PBEsol gives Ca1 In4 La1 (space group Imm2) (-2% uniaxial deformation along [100]) (remark: without LO-TO splitting) a highest optical phonon frequency at Γ of 164 cm⁻¹.

PET-OMat-S+D3(BJ) (machine-learned potential) predicts that trirutile MgTa$_2$O$_6$ (+1.5% isotropic strain within the (001) plane) has a cell volume per atom of 11.8 Å^3/atom. In experiments on unstrained MgTa2O6 (P42/mnm), the volume is 11.38 Å³/atom (diffraction).